Computed values

Within PBEsol, La2AsPO8 (space group I-4) (-1% uniaxial strain along [100]) is found to have a theoretical lowest direct bandgap of 4.269 eV.
LuGaB2O6 (space group R-3) (-3% biaxial strain in the (0001) plane) was studied in HSE06, where its theoretical lowest direct bandgap equals 7.102 eV.
pyrochlore Sn2La2O7 (uniaxial [110] strain of +3%) was studied in GW (G0W0@r²SCAN), where its theoretical lowest direct bandgap equals 4.418 eV. In experiments on unstrained Sn2La2O7 (pyrochlore, Fd-3m), the band gap is 4.3 eV.
Within HSE06, TlSe-type GaInTe2 (uniaxial [100] strain of +3%) is found to have a theoretical lowest direct bandgap of 0.321 eV.
MgPb2Si2O7 (space group P-42_1m) (using the Ca2MgSi2O7 cell parameters) was studied in WC, where its theoretical lowest direct bandgap equals 2.548 eV.
Within vdW-DF-C09, TiPb2SiO6 (space group P4/mmm) is found to have a theoretical lowest direct bandgap of 1.005 eV.
Sn2CdBa2O7 (space group I4/mmm) (under an applied pressure of 10 GPa) was studied in HSE06, where its theoretical lowest direct bandgap equals 3.985 eV.
Within SOGGA11-X, Cs3ClBr2 (space group P-3m1) is found to have a theoretical lowest direct bandgap of 6.715 eV.
AlGa6N2As5 (space group Cm) was studied in HSE06, where its theoretical lowest direct bandgap equals 0.870 eV.
C30H18 (space group C2/c) (under an applied pressure of 2 GPa) was studied in r²SCAN+D4, where its theoretical lowest direct bandgap equals 1.199 eV.
RbI (space group R3m) was studied in HSE06, where its theoretical lowest direct bandgap equals 4.659 eV and its hole effective mass (harmonic mean over directions) equals 1.351 m₀. In experiments on RbI (rocksalt, Fm-3m), the band gap is 6.1 eV.
CdPb5S3Te3 (space group P3m1) was studied in evGW0@r²SCAN, where its theoretical lowest direct bandgap equals 0.726 eV and its median ħω of optical transitions equals 2.849 eV.